Computed values

formula, symmetry, case, theory, remark, result, lab value
orthorhombic Ta-Pt-Ni compound TaPt2Ni, No. 59, -, DFT (PBEsol), without LO-TO splitting, highest phonon wavenumber at q = 0 (without LO–TO splitting) 209 1/cm, -
orthorhombic La-Ga compound La3Ga4, No. 71, -, MACE-MPA-0 (machine-learned potential), without LO-TO splitting, highest phonon wavenumber at q = 0 (without LO–TO splitting) 191 1/cm, -
hexagonal As2Ba3BiNa3, No. 189, under 3 GPa, hybrid DFT (HSE06), -, average electron effective mass 0.26 m_0, -
cubic Ca-Ti-Ir-Al compound CaTiIrAl, No. 216, -, DFT (r2SCAN), doubtful, average electron effective mass 1.08 m_0, -
orthorhombic Al3As4In2Sb, No. 44, -, DFT (PBEsol), -, atomic volume 26.2 A^3/atom, -
rhombohedral Cd4Se2Sn3Te5, No. 160, -, DFT (PBEsol), -, density of electronic states g(E) within roughly 0.4 eV on either side of the Fermi level 0.199 states/eV per atom, -
monoclinic Nb-Ru-Ag compound Nb4Ru5Ag, No. 12, -, PET-MAD-S 1.6 (machine-learned potential), -, K_0 194 GPa, -
cubic CdSe (cadmium selenide), No. 225, -, DFT (PBEsol), -, atomic volume 22.3 A^3/atom, CdSe (P63mc): volume = 28.05 Å³/atom (diffraction)
trigonal Ni-Cu compound Ni5Cu7, No. 156, under 1.5 GPa, MACE-MPA-0 (machine-learned potential), -, atomic volume 11.4 A^3/atom, -
trigonal CN4Ta3W2, No. 156, with the lattice vectors of Ta3Zr2CN4, DFT (PBEsol), -, elastic stiffness constant C33 683.5 GPa; elastic stiffness constant C44 161.6 GPa; ν (Hill average) 0.210; polycrystalline P-wave velocity 6.019 km/s; polycrystalline transverse sound velocity 3.647 km/s; Debye temperature derived from elastic moduli 534.9 K, -
cubic Mo-Mn-Fe-Al compound MoMnFeAl, No. 216, -, DFT (PBEsol), -, K_0 250 GPa, -
rhombohedral CsKIn2F6 (cesium potassium indium fluoride), No. 146, "+2.4% (10-10) biaxial strain, out-of-plane dimension fixed", DFT (PBEsol), -, direction-averaged in-plane stress σ_ip (positive for tension) 1.541 GPa, -
monoclinic MoCl4 (molybdenum chloride), No. 12, -, hybrid DFT (HSE06), "doubtful: the cells may be in different spin or electronic states, so their differences needn't come from the stated change", calculated minimum direct band gap 1.076 eV, -
trigonal As2Br2MoW, No. 156, "+2% (0001) biaxial strain, out-of-plane dimension fixed", TASK, -, directional harmonic mean hole mass ⟨1/m_h*⟩⁻¹ 5.637 m_0, -
trigonal C2N2RuW3, No. 156, -, PET-OMat-S (machine-learned potential), -, min. optical phonon freq. at Γ (imag. as negative) -72.09 1/cm, -
tetragonal BaSrFe2O6 (barium strontium iron oxide), No. 123, strained +6.75% in shear between [001] and [100], vdW-DF, -, net magnetic moment μ 0.72 μ_B/atom, -
CsPbBr3, P4/mbm, -3% uniaxial strain along [001], r2SCAN+D3(BJ), -, directional harmonic mean hole mass ⟨1/m_h*⟩⁻¹ 0.209 m_0, unstrained CsPbBr3 (Pnma): hole mass = 0.26 m_e (angle-resolved photoelectron spectroscopy)
tetragonal LuScSi (lutetium scandium silicide), No. 139, "-3% (001) biaxial strain, out-of-plane dimension fixed", LAK, -, density of electronic states g(E) within roughly 0.2 eV on either side of the Fermi level 0.923 states/eV per atom, -
rhombohedral CCuPS, No. 160, -, hybrid DFT (HSE06), -, atomic volume 20.5 A^3/atom, -
perovskite CdO3Sn, -, -, hybrid DFT (HSE06), -, calculated minimum direct band gap 2.528 eV, optical gap = 3.0 eV (at an unstated temperature)
orthorhombic Cu2SnTe3 (copper tin telluride), No. 36, "biaxial ε_∥ = +1%, (001) plane", hybrid DFT (HSE06), doubtful, calculated E_g 0.35 eV, -
rhombohedral AsGaO3, No. 160, -, MACE-MPA-0 (machine-learned potential), doubtful: the cell is unstable against strain in DFT, elastic stiffness constant C11 191.2 GPa; elastic stiffness constant C12 105.5 GPa; elastic stiffness constant C13 18.86 GPa; elastic stiffness constant C33 103.7 GPa; elastic stiffness constant C44 2.58 GPa, -
La2Mn3ZnSi4, P-4m2, spins ferromagnetic, DFT (r2SCAN), -, density of electronic states g(E) within roughly 0.2 eV on either side of the Fermi level 0.409 states/eV per atom; spin polarisation in the vicinity of the Fermi level -34.09 %; maximum local spin moment 3.591 μ_B, -
triclinic C4H5N3O2, No. 1, [100] axis strained uniaxially by +3%, DSH, -, calculated E_g 5.09 eV, -
TaMnPt2, I4/mmm, -, PET-OMat-S (machine-learned potential), without LO-TO splitting, highest phonon wavenumber at q = 0 (without LO–TO splitting) 214 1/cm, -
tellurite (O2Te), -, under 8 GPa, HSE06+BSE, -, index of refraction n at a wavelength of 589 nm accounting for electron-hole attraction 2.612, "O2Te (tellurite, orthorhombic, Pbca) at ambient pressure: refractive index = 2.18 (at 671 nm)"
BaSrGa2F10, C2, -, rSCAN, doubtful: it includes the strain energy of another functional's geometry, formation energy -3.48 eV/atom, -
Sc4InGaN2, P-6m2, -, MACE-MPA-0 (machine-learned potential), -, K_0 95 GPa, -
foordite Nb2O6Sn, -, "+4.5% (001) biaxial strain, out-of-plane dimension fixed", DFT (PBEsol), -, energy difference ΔE with respect to the unstrained lattice 37.72 meV/atom; direction-averaged in-plane stress σ_ip (positive for tension) 9.699 GPa, -
tetragonal La2O2Si, No. 139, -, hybrid DFT (HSE06), without LO-TO splitting, highest phonon wavenumber at q = 0 (without LO–TO splitting) 473 1/cm, -
RuFeP2, P21/m, -0.5% biaxial strain in the (001) plane, DFT (r2SCAN), -, density of electronic states g(E) within roughly 0.2 eV on either side of the Fermi level 0.291 states/eV per atom; spin polarisation in the vicinity of the Fermi level -18.16 %; maximum local spin moment 0.577 μ_B, -
trigonal As2O8PbTi, No. 147, -, DD-RSH-CAM, -, energy at which optical absorption first reaches 10 per micrometre 5.712 eV; 589 nm reflectivity 11.11 %; index of refraction at 589 nm 2.000; absorption index k at 589 nm 0.000; index of refraction at 193 nm 2.830; absorption index k at 193 nm 0.483, -